Formula, Space group, System, Theory, Result, lab value
orthorhombic O5Ta2, #65, under uniaxial strain of -1.5% in the [001] direction, MACE-MPA-0 (machine-learned potential), volume 14.0 Å³ per atom, unstrained O5Ta2 (Pmmm): volume 12.73 Å³/atom (diffraction)
CuSnO2, P4mm, -, PBE+D3(BJ), energy of formation -0.79 eV per atom, -
trigonal PbS3SnZn, #156, -, rev-vdW-DF2, volume 22.9 Å³ per atom, -
tetragonal AlBi2In, #115, +0.8% biaxial strain parallel to (001), DFT (PBE), "energy relative to the unstrained cell 0.710 meV/atom; mean in-plane stress, positive in tension 0.388 GPa", -
pyrite-type CdS2, -, under uniaxial strain of +3% in the [111] direction, HSE06@PBE, theoretical band gap 2.02 eV, -
monoclinic Nb2Se7TeW2, #6, +3% biaxial strain parallel to (001), r2SCAN+D3(BJ), longest distance from W to its first shell of neighbours 2.748 Å; strain normal to the (001) plane -1.111 %, -
orthorhombic MgO8Zn7, #38, -, DFT (PBEsol), lattice constant a 3.224 Å; lattice constant b 12.87 Å; lattice constant c 9.081 Å; density 5.375 g/cm³; mean distance to the nearest neighbour 1.967 Å, -
orthorhombic CMo2, #60, +0.5% biaxial strain parallel to (001), DFT-LDA, longest distance from C to its first shell of neighbours 2.105 Å; strain normal to the (001) plane -0.399 %, -
Mg2Pb, Fm-3m, -3% uniaxial strain along [001], DFT (PBEsol), "density of states within about 0.2 eV of the Fermi level 0.103 states/eV per atom; energy relative to the unstrained cell 3.572 meV/atom; uniaxial stress, positive in tension -1.509 GPa", -
trigonal S4TiV, #164, with the lattice vectors of HfVS4, PBE+D3(BJ), density of states within about 0.4 eV of the Fermi level 0.471 states/eV per atom; spin polarisation near the Fermi level 57.95 %; largest spin moment on one atom 1.103 μB, -
orthorhombic Se2Si, -, +3% biaxial strain parallel to (100), PET-OMat-S+D3(BJ) (machine-learned potential), volume 28.2 Å³ per atom, unstrained Se2Si (Ibam): volume 28.28 Å³/atom (diffraction)
trigonal Cd4HgTe5, #156, -, PET-MAD-S 1.6 (machine-learned potential), bulk modulus 38 GPa, -
monoclinic Al3Ga4InN8, #8, under uniaxial strain of +2% in the [001] direction, DFT (PBE), theoretical smallest direct gap 1.623 eV, -
monoclinic Mg3PbSe2Te2, #8, -, DFT (PBEsol), mean electron mass 0.25 electron masses, -
TaVSe5, I4mm, at 3 GPa, DFT (PBEsol), net moment 0.00 μB per atom, -
monoclinic Al7CuNb2Ta, #8, -, PET-OMAD-S (machine-learned potential), bulk modulus 128 GPa, -